DFT (PBEsol) gives ordered Zn₀.₅Cd₀.₅Rh₂O₄ (space group F-43m, cubic) a calculated largest E_g near the Fermi energy of 0.702 eV and a calculated energy separation between the highest filled and lowest empty states of 0.702 eV.

DFT-LDA gives ordered W₀.₅Mo₀.₅S₀.₅Te₁.₅ (space group P3m1, trigonal) a calculated largest E_g near the Fermi energy of 0.302 eV and a calculated energy separation between the highest filled and lowest empty states of 0.302 eV.

HSE06@PBE gives Sb substituting for Si in Si2CO6 (space group C2) (25% Sb) a calculated largest E_g near the Fermi energy of 3.098 eV, a calculated energy separation between the highest filled and lowest empty states of 1.537 eV, a M_tot per cell of 1 μ_B and a maximum local spin moment of 0.205 μ_B.

PBE+D3(BJ) gives Pb substituting for In (site 1 of 4) in In2GaAlAs2P2 (space group P1) (1 in 8) a calculated largest E_g near the Fermi energy of 0.361 eV and a calculated energy separation between the highest filled and lowest empty states of 0.000 eV.

DFT (PBEsol) gives As_S in a sheet of tungsten disulfide (1 in 24) a calculated largest E_g near the Fermi energy of 1.849 eV and a calculated energy separation between the highest filled and lowest empty states of 0.000 eV.

HSE06@PBE gives Si_Ge× (next to 4 Ge) in ordered Ge₀.₄Si₀.₆ (space group Cm, monoclinic) (30-atom cell) (remark: doubtful: the k-points may have missed a band edge, or a crossing of bands) a calculated largest E_g near the Fermi energy of 1.177 eV and a calculated energy separation between the highest filled and lowest empty states of 1.177 eV.

PBE+D3(BJ) gives W4SSe7 (space group P3m1) a calculated largest E_g near the Fermi energy of 0.743 eV and a calculated energy separation between the highest filled and lowest empty states of 0.743 eV.

r2SCAN meta-GGA gives CdHgZnS3 (space group P3m1) (under +2% of biaxial strain in the (0001) plane (on the ordered crystal's own axes)) a calculated largest E_g near the Fermi energy of 0.869 eV and a calculated energy separation between the highest filled and lowest empty states of 0.869 eV.

DFT (PBEsol) gives Si substituting for In in CdIn2O4 (space group I41/amd) (1 in 8) a calculated largest E_g near the Fermi energy of 0.642 eV and a calculated energy separation between the highest filled and lowest empty states of 0.000 eV.

HSE06@PBE gives a neutral Te vacancy (site 5 of 5) in W2Mo2Se3Te5 (space group P3m1) (36-atom cell) a calculated largest E_g near the Fermi energy of 0.947 eV and a calculated energy separation between the highest filled and lowest empty states of 0.947 eV.

PBEsol0 gives Al_As× in ordered AlP₀.₅As₀.₅ (space group R3m, rhombohedral) (under +1.2% of biaxial strain in the (0001) plane ({111} on the underlying cubic axes), 28-atom cell) (remark: doubtful) a calculated largest E_g near the Fermi energy of 1.222 eV.

HSE06 hybrid DFT gives ordered In₀.₅GaAl₀.₅O₃ (space group R3, rhombohedral) a calculated largest E_g near the Fermi energy of 4.417 eV and a calculated energy separation between the highest filled and lowest empty states of 4.417 eV.

PBE+D3(BJ) predicts that C_N (site 1 of 3) in Al₄N₃P (space group Pm, monoclinic) (under +1.5% of biaxial strain in the (001) plane (on the ordered crystal's own axes), 1 in 12) has a calculated largest E_g near the Fermi energy of 0.831 eV and a calculated energy separation between the highest filled and lowest empty states of 0.000 eV.

HSE06 hybrid DFT gives ordered Mg₀.₃₇₅Zn₀.₆₂₅O (space group Cm, monoclinic) a calculated largest E_g near the Fermi energy of 3.334 eV and a calculated energy separation between the highest filled and lowest empty states of 3.334 eV.

PW91 predicts that Se_Te× (next to 1 Bi and 2 Sb) in a sheet of ordered BiSbSe₀.₅Te₂.₅ (20-atom cell) has a calculated largest E_g near the Fermi energy of 0.667 eV and a calculated energy separation between the highest filled and lowest empty states of 0.667 eV.

DFT (PBEsol) gives Cl_O (next to 2 Si) in TiGeSi₂N₄O₂ (space group P1, triclinic) (25% Cl) a calculated largest E_g near the Fermi energy of 2.997 eV and a calculated energy separation between the highest filled and lowest empty states of 0.000 eV.

rSCAN predicts that Te substituting for As in In2Al2P3As (space group Pm) (1 in 4) has a calculated largest E_g near the Fermi energy of 1.243 eV and a calculated energy separation between the highest filled and lowest empty states of 0.000 eV.

PBEsol0 predicts that Ni_Zn (site 1 of 2) in MgZn₂O₃ (space group P3m1, trigonal) (25% Ni) (remark: doubtful: the k-mesh, or the interpolation on it, may be too coarse) has a calculated largest E_g near the Fermi energy of 0.246 eV, a calculated energy separation between the highest filled and lowest empty states of 0.000 eV and a M_tot per cell of 2.079 μ_B. In experiments on MgZn2O3 (alloy, P63mc), the band gap is 3.99 eV (film, optical transmission).

r²SCAN+D3(BJ) gives v_O× (3-fold site) in m-hafnium oxide (24-atom cell) a calculated largest E_g near the Fermi energy of 3.023 eV and a calculated energy separation between the highest filled and lowest empty states of 1.288 eV. Measurements on undoped HfO2 (monoclinic, P21/c) find a band gap of 5.7 eV.

vdW-DF-C09 gives Ge substituting for B in calcite-type ScBO3 (space group R-3c) (1 in 8) a calculated largest E_g near the Fermi energy of 2.390 eV and a calculated energy separation between the highest filled and lowest empty states of 0.455 eV.

DFT (PBE) gives a neutral Te vacancy in wurtzite ZnTe (space group P63mc) (36-atom cell) a calculated largest E_g near the Fermi energy of 1.498 eV and a calculated energy separation between the highest filled and lowest empty states of 1.498 eV. Experiment gives ZnTe (P63mc) a band gap of 2.3 eV (nanostructure, micro-photoluminescence of single nanowires at room temperature).

DFT (PBE) gives N_O (site 2 of 5) in ordered Ge₀.₅Si₀.₅O₂ (space group C2, monoclinic) (4.17% N) a calculated largest E_g near the Fermi energy of 1.802 eV and a calculated energy separation between the highest filled and lowest empty states of 1.170 eV.

revPBE+D3(BJ) predicts that Sb_N (site 2 of 6) in ordered In₀.₅Al₀.₅N (space group Cm, monoclinic) (1 in 18) has a calculated largest E_g near the Fermi energy of 0.224 eV and a calculated energy separation between the highest filled and lowest empty states of 0.000 eV. As measured, In0.5Al0.5N (alloy, wurtzite, P63mc) has an optical gap of 2.56 eV (film, sputtered on sapphire, degenerate n-type 10^20-10^21 cm-3, Burstein-Moss shifted).

optB88-vdW gives ZnBi₂SnO₆ (space group R3, rhombohedral) a calculated largest E_g near the Fermi energy of 3.084 eV and a calculated energy separation between the highest filled and lowest empty states of 3.084 eV.

HSE06@PBE predicts that v_Se× (site 3 of 6) in Cd₃HgZn₂Se₆ (space group P3m1, trigonal) (36-atom cell) (remark: doubtful) has a calculated largest E_g near the Fermi energy of 0.807 eV.

PBE0+D4 gives v_Al× in alpha-alumina (40-atom cell) a calculated largest E_g near the Fermi energy of 5.909 eV, a calculated energy separation between the highest filled and lowest empty states of 1.216 eV, a M_tot per cell of 3 μ_B and a maximum local spin moment of 0.575 μ_B. Experimentally, undoped Al2O3 (hR10, R-3c) has a band gap of 8.7 eV (ceramic, >99% purity).

RPBE predicts that a two-dimensional structure of ScTeCl (under +1% of biaxial strain in its plane) has a calculated largest E_g near the Fermi energy of 1.023 eV and a calculated energy separation between the highest filled and lowest empty states of 1.023 eV.

HSE06@PBE gives a neutral O vacancy (site 2 of 2) in GaAlO3 (space group R32) (40-atom cell) a calculated largest E_g near the Fermi energy of 4.174 eV and a calculated energy separation between the highest filled and lowest empty states of 4.174 eV. As measured, GaAlO3 (alloy, R-3c) has a band gap of 6.45 eV (film, XPS energy-loss onset).

r2SCAN meta-GGA gives a neutral Cd vacancy (site 5 of 6) in Cd3S2Se (space group Cm) (36-atom cell) (remark: doubtful: the moment doesn't fit the electron count, so bands are partly filled on this k-mesh) a calculated largest E_g near the Fermi energy of 1.503 eV and a calculated energy separation between the highest filled and lowest empty states of 0.000 eV.

PBE+U predicts that nickel oxide (space group R-3m, rhombohedral) has a calculated largest E_g near the Fermi energy of 3.078 eV and a calculated energy separation between the highest filled and lowest empty states of 3.078 eV. Experimentally, it has a band gap of 4.0 eV (powder, O K-edge x-ray emission and absorption).

r2SCAN meta-GGA predicts that v_Rb× in hexagonal perovskite rubidium nickel chloride (30-atom cell) has a calculated largest E_g near the Fermi energy of 1.958 eV and a calculated energy separation between the highest filled and lowest empty states of 0.000 eV.

r2SCAN meta-GGA predicts that C_Si× in 2H-silicon carbide (36-atom cell) has a calculated largest E_g near the Fermi energy of 2.571 eV and a calculated energy separation between the highest filled and lowest empty states of 2.571 eV. In experiments on undoped SiC (2H, P63mc), the band gap is 3.3 eV (indirect).